First-principles data

diamond-cubic germanium | HSE06 | bulk modulus B_0 73 GPa [measured: bulk modulus = 75.8 GPa (diamond cubic)]
orthorhombic PtSi [Pnma] | B3LYP | unit-cell parameter a 5.789 angstrom | b 3.625 angstrom | length of lattice vector c 6.029 angstrom [measured: a = 5.577 Å (diffraction, on the paper's own axes)]
Ba6SbB3S12 [P21/c, No. 14] | vdW-DF-cx | volume 25 A^3/atom [measured: volume = 25.59 Å³/atom (293 K, diffraction)]
uranium nitride [Fm-3m, No. 225] | LDA | magnetic moment 0.5 Bohr magnetons per atom
Magnéli phase V5O9 [P-1, No. 2] | PBE+D3 | unit-cell parameter a 5.467 angstrom | b 7.005 angstrom | length of lattice vector c 8.351 angstrom | unit cell angle ∠(b, c) 69.19 ° | crystallographic angle β 75.21 ° | lattice angle γ 70.82 ° [measured: a = 5.467, b = 7.007 Å (X-ray diffraction, on the paper's own axes)]
spinel zinc ferrite | vdW-DF2 | spin magnetic moment μ_S on the iron atom 3.61 μB | spin magnetic moment μ_S on the oxygen atom 0.08 μB [measured: ordered moment = 4 μB (for Fe, 4.2 K)]
thallium mercury telluride Tl2Hg3Te4 [C2/c, No. 15] | LAK | formation energy per atom -0.2 eV atom⁻¹
dichromium nitride [P-31m, No. 162] | HSE06 | volume 11 A^3/atom [measured: volume = 9.97 Å³/atom (diffraction)]